First-principles data

| Crystal | Space group | Case | Functional | Remark | Result | observed |
|---|---|---|---|---|---|---|
| amorphous oxide with a metal composition of In:Ga:Zn = 1:1:2 | - | H atom (neighbours Ga at 1.69 Å (which has 3 O), Zn at 1.85 Å (3 O), Zn at 1.92 Å (3 O); nearest O at 2.55 and 2.73 Å) at an O vacancy holding one H (charge 0; as H on metal; the missing O was bonded to 1 Ga and 3 Zn; nearest metals Zn at 1.8 Å, Ga at 1.8 Å, Zn at 2.9 Å, Zn at 3.4 Å and Zn at 3.4 Å) | DFT-r2SCAN | a learned potential made the glass; this form is never the stable one in HSE06 | s-projected atomic spin population (PAW sphere) 0.001 electrons | - |
| Si(111) with a full layer of Cl, one on each top Si atom | - | etch step (*Si)3SiCl + HF(g) → (*Si)2SiClF + *SiH (HF breaking the Si-Si back bond), 1.15 nm^2 surface supercell | rev-vdW-DF2//r2SCAN+rVV10 | r2SCAN+rVV10 missed its lab check on barriers; a higher saddle may lie on the way; other bonds change too | activation energy from the adsorbed state 2.19 eV; E_TS − E_separated reactants 2.06 eV; reverse activation barrier, E_a,rev 1.80 eV | - |
| amorphous HfO2 bearing 6.7 OH groups per square nanometer | - | C atom (in C4H10Al; bonded to 2 H, C and Al; one of 2 alike) of the adsorbed product of the step O-H* + AlEt3 → O-AlEt2* + C2H6, at a coverage of 0.84/nm² | r2SCAN+rVV10 | one small patch, and a learned potential made the glass; the product may have lower forms | carbon–hydrogen bond length 1.10 Å; d(C–C) 1.54 Å; carbon–aluminum bond length 1.96 Å; height above the topmost non-hydrogen atom of the adsorbate-free surface 2.0 Å | - |
| reduced-density amorphous InGaZnO4 (ρ = 4.75 g cm⁻³) | - | O atom (bonded to 2 In and 2 Zn; 3.95 Å from the defect) at an O vacancy (charge 0; the missing O was bonded to 2 Ga and 1 Zn; nearest metals Ga at 2.1 Å, Ga at 2.4 Å, Zn at 2.6 Å, In at 3.6 Å and In at 3.6 Å) | DFT-r2SCAN | not checked against measurements; a learned potential made the glass; with the core hole its sign may differ | O 1s BE shift (initial state only) vs. mean O BE of the defect-free film 0.51 eV; ΔE_B(O 1s, initial state) with respect to the same site in the defect-free cell 0.17 eV | - |
| BPd2 | Pnnm | - | DFT-PBEsol | - | a 4.7021 Å; b 5.080 Å; c-axis length 3.1165 Å | a = 4.692, b = 5.127, c = 3.11 Å (diffraction, on the paper's own axes) |
| amorphous Al2O3 surface bearing 7.2 OH groups per nm² | - | bis(ethylbenzene)molybdenum adsorbed on a full inhibitor layer of butylphosphonic acid (bound by BuPO3H2 + OH* → PC4H10O3* + H2O; 5.4 per nm²), less one molecule per cell,, simulation cell cross-section 1.11 nm² | transition-state theory on optB88-vdW//r2SCAN+rVV10 | not checked against measurements; crowded by its periodic images; one patch of a glass that a learned potential made; the reference layer relaxed to a lower form; the slab has a lower form; with estimated vibrations | E_a(molecular desorption, 250 °C) in the Arrhenius rate law 1.16 eV; log10 k_des (k_des in s⁻¹) for desorption of the intact molecule at 150 °C 4.6; log10 k_des (k_des in s⁻¹) for desorption of the intact molecule at 250 °C 7.3; log10 k_des (k_des in s⁻¹) for desorption of the intact molecule at 350 °C 9.0 | - |
| the aqueous cleavage of the Si-Si bond of Si(SiH3)2(OH)-SiH3 (a cluster model of silicon) by F⁻ | - | 1 further explicit water, etchant at 1 mol/L, associative path | PBE0-D3(BJ)/SMD//B3LYP-D4 | this method missed its lab check; the change with temperature is unreliable; B3LYP-D4 and ωB97M-V disagree, so the saddle may be misplaced; with so few waters the separated reactants lie too high, so the etchant seems too reactive | log10(k_Eyring/s⁻¹) per bond at 80 °C with 1 mol/L etchant 6.5 | - |
| bare (100)-oriented germanium surface with asymmetric dimers in a primitive (2×2) pattern | - | Cl atom (in BCl2; bonded to B; one of 2 alike) of reacted BCl3 (split into BCl2 (on Ge) and Cl (on Ge)), at a coverage of 0.78/nm² | r2SCAN on r2SCAN+rVV10 geometries | other products may be lower; less sure, as electrons probably drifted into a level that the hole pulls down | Q_Bader of Cl (final state, incl. core-hole charge) 0.01 e; number of electrons gained by the adsorbate on core-hole formation from Bader analysis, which overestimates the charge transfer 0.43 | - |
| Ti-doped t-ZrO2 (P42/nmc, 6.25% Ti on cation sites) | - | in-plane lattice fixed to the polar phase's (111) plane at +3% biaxial strain, most stable orientation of this phase, one Zr30Ti2O64 special quasirandom structure | DFT (LDA) | the same calculation in r2SCAN+rVV10 missed its lab check; the polar phase is strongly distorted; the tetragonal cell is distorted, and is tetragonal only on average | energy above the polar Pca2_1 film -12.3 meV per formula unit | - |
| gas-phase dissociative ionization e⁻ + In(CH2SiMe3)Cl2 → InCl2 + CH2SiMe3⁺ (rearranged) + 2 e⁻ | - | - | ωB97M-V//ωB97X-D3(BJ) | not checked against measurements | reaction threshold energy from thermochemistry at 0 K 9.14 eV | - |
| bare Ru(0001) | - | reaction Ru(dmbd)(CO)3 → Ru(dmbd)(CO)2* + CO* (Ru(dmbd)(CO)3 = tricarbonyl(2,3-dimethylbutadiene)ruthenium) at a full inhibitor layer of aniline (bound by aniline → C6H6N* + ½ H2; 1.9 per nm²), less one molecule per cell,, 1.57 nm² cell, gas at 10 Pa | transition-state theory on rev-vdW-DF2//r2SCAN+rVV10 | not checked against measurements; an upper limit; with estimated vibrations | decadic logarithm of the reaction probability per incident molecule at 250 °C 0.0 | - |
| amorphous oxide with a metal composition of In:Ga:Zn = 3:1:2 | - | O atom (bonded to 3 In and 1 Zn; 3.53 Å from the defect) at an O vacancy (charge +2; the missing O was bonded to 2 In, 1 Ga and 1 Zn; nearest metals In at 2.1 Å, In at 2.3 Å, Ga at 2.4 Å, Zn at 2.9 Å and Ga at 3.3 Å) | HSE06 on r2SCAN geometries | such values missed their lab check; a learned potential made the glass; includes a lasting rearrangement of the glass | C_Q(¹⁷O) 2.70 MHz | - |
| a single Ru adatom on bare CoSi2(111), ending in a Si-Co-Si trilayer | - | - | r2SCAN+rVV10 | functionals disagree on its spin | shortest distance to an Co atom at the transition state of the lowest-barrier hop 2.27 Å; adatom z coordinate at the saddle point of the easiest hop, with the clean surface's topmost atom at z = 0 1.42 Å; Bader charge at the saddle point for the most favorable hop -0.15 e; Hirshfeld spin moment (absolute value) of the diffusing adatom at the top of the lowest hopping barrier 2.11 Bohr magnetons | - |
| β-N4Si3 | - | carbon-on-silicon substitution, charge 0, Cs symmetry, local vibrational mode: the 3rd highest of 3, in a phonon gap | HSE06 at r2SCAN's lattice | its lab check passed, but had no case like this; may lie within the host's longitudinal optical band | harmonic vibrational frequency 801 cm⁻¹ | - |
| elementary step CH3CH(CH3)CH3* → CH3C(CH3)CH3* + H* at the Hf/N-terminated (100) surface of HfN | - | - | optB88-vdW//rev-vdW-DF2 | the same calculation in rev-vdW-DF2 missed its lab check; the program warned about an electronic state | activation energy from the adsorbed reactant 1.45 eV; E_TS − E(gas-phase reactant) 0.92 eV | - |
| SiI2CH3(ads) → CH3(ads) + SiI2(ads) on PtSi(011) with Si termination, axes b < a < c | - | - | harmonic transition-state theory on RPBE//rev-vdW-DF2 | - | 200 °C forward rate constant, log10(k/s⁻¹) -2.8; 300 °C forward rate constant, log10(k/s⁻¹) -0.1; 400 °C forward rate constant, log10(k/s⁻¹) 1.9; 300 °C reverse rate constant per site at unit coverages, log10(k/s⁻¹) -1.4 | - |
| clean copper (111) surface | - | reaction RuCp2 → C10H9Ru* + H* (by C-H scission; RuCp2 = bis(cyclopentadienyl)ruthenium) at a full inhibitor layer of acetylacetone (enol) (bound by Hacac → C5H7O2* + ½ H2; 2.7 per nm²), simulation cell cross-section 1.48 nm² | r2SCAN+rVV10 | the inhibitors move aside, over an unknown barrier | Bader partial charge on the reacting C atom in the transition-state structure -0.27 e; Bader partial charge on the reacting H atom in the transition-state structure -0.06 e | - |
| reaction of HCl with Ge(OH)3–OGe(OH)3 (model compound for GeO2) that cleaves the Ge–O linkage in aqueous solution | - | explicit solvation by 3 extra waters, 1 molar etchant in preassociated form, associative channel | ωB97M-V/C-PCM//B3LYP-D4 | this method missed its lab check | overall free-energy barrier ΔG‡ (25 °C, largest climb from the reactants or any earlier minimum) 20.2 kJ mol⁻¹; log10 k (Eyring, per bond, k in s⁻¹, 25 °C, 1 M preassociated etchant) 9.3 | - |
| the aqueous oxidation of the Si-Sn bond of Si(OH)3-SnH3 (a cluster model of SiGeSn) by H2O2 | - | 3 further explicit waters, etchant at 1 mol/L, multistep oxidation | ωB97M-V/SMD//B3LYP-D4 | this method missed its lab check; the change with temperature is unreliable | overall free-energy barrier ΔG‡ (80 °C, largest climb from the reactants or any earlier minimum) 81.9 kJ mol⁻¹; log10(k_Eyring/s⁻¹) per bond at 80 °C with 1 mol/L etchant 0.8 | - |
| clean molybdenum (110) surface | - | reaction Hthd → C11H19O2* + H* (by C-H scission; Hthd = 2,2,6,6-tetramethyl-3,5-heptanedione (enol)), supercell area 1.54 nm², p_gas = 10 Pa | transition-state theory on optB88-vdW//r2SCAN+rVV10 | r2SCAN+rVV10 missed its lab check on sticking probabilities; assumes that the H is carried off; with estimated vibrations | log10 of the net rate per site in s⁻¹ at 150 °C, for this reaction in the absence of competing ones 4.3; log10 of the net rate per site in s⁻¹ at 250 °C, for this reaction in the absence of competing ones 4.2; log10 of the net rate per site in s⁻¹ at 350 °C, for this reaction in the absence of competing ones 4.2; log10 of the net rate per site in s⁻¹ at 450 °C, for this reaction in the absence of competing ones 4.2 | - |
| the reaction W(CH3NCH2)(N(CH3)2)* → W(N(CH3)2)* + CH3NCH2* on W(110) | - | - | r2SCAN+rVV10//rev-vdW-DF2 | this method puts whole depositions too far uphill | reaction energy with each species adsorbed separately 0.69 eV | - |
| one F atom filling a monovacancy 4.0 Å beneath the Rh(110) surface | - | - | rev-vdW-DF2 | - | z(F) − z(top atoms of clean surface) -4.47 Å; off-site relaxation distance of fluorine 0.52 Å; distance between F and the closest Rh atom 2.23 Å; net Bader charge of F -0.66 e; maximum host-atom displacement Δr_max 0.07 Å | - |
| Σ33 (714)[11-2] symmetric tilt grain boundary in rock-salt TiN | - | - | DFT-r2SCAN | not checked against measurements | E_GB 2.408 J/m^2; area-normalised excess volume 0.59 Å | - |
| acetylacetone (enol) adsorbed on bare bixbyite In2O3(111) | - | undissociated, 0.56 molecules/nm² | r2SCAN+rVV10 | at best metastable, as a reacted form is lower in r2SCAN+rVV10 | electronic adsorption energy ΔE_ads, exothermic negative -1.83 eV | - |